Computed values

[GGA-PBEsol] Ba2Cl6RbTl (R3): mean atomic volume = 36.9 Å3/atom
[r²SCAN-L] ordered Sn0.25Si0.75O2 (Cmmm): mean atomic volume = 8.9 Å3/atom
[rev-vdW-DF2] InAlSi2 (P4/mmm): mean atomic volume = 19.2 Å3/atom
[GGA-PBEsol] Cu2InAlS3Se (P1): mean atomic volume = 20.1 Å3/atom
[rVV10] S (Cmme), at 4 GPa: mean atomic volume = 21.1 Å3/atom; vs expt.: S (Fddd) at ambient pressure: volume = 26.15 Å³/atom (293 K, diffraction)
[GGA-PBEsol] InRu3Ti2 (P4/mmm): mean atomic volume = 14.8 Å3/atom
[r²SCAN+rVV10] Sb2Se3 (P-3m1): mean atomic volume = 27.7 Å3/atom; vs expt.: Sb2Se3 (Pnma): volume = 26.92 Å³/atom (diffraction)
[PET-OMAD-S (machine-learned potential)] MgS6V2 (C2/m): mean atomic volume = 22.4 Å3/atom
[vdW-DF2] ordered CsK0.5Rb0.5Te (P-4m2): mean atomic volume = 56.5 Å3/atom
[HSE] BGa2InP4 (R3m), under biaxial strain of +1% in the (0001) plane: mean atomic volume = 19.7 Å3/atom
[LDA] CaIr2SiP (I4mm): mean atomic volume = 15.6 Å3/atom
[HSE] Ba4Sn2SeS7 (P1): mean atomic volume = 31.0 Å3/atom
[r²SCAN] Al2AuBa2 (R-3m): mean atomic volume = 35.0 Å3/atom
[BLYP] Ge2N2O (Cmc2_1), -2% [010] uniaxial strain: mean atomic volume = 14.6 Å3/atom; vs expt.: unstrained Ge2N2O (Cmc21): volume = 13.68 Å³/atom (diffraction)
[PET-OMAD-S (machine-learned potential)] Al5AsN4 (I-4m2): mean atomic volume = 12.3 Å3/atom
[r²SCAN] B2NP (P-4m2), under biaxial strain of -3% in the (110) plane: mean atomic volume = 8.2 Å3/atom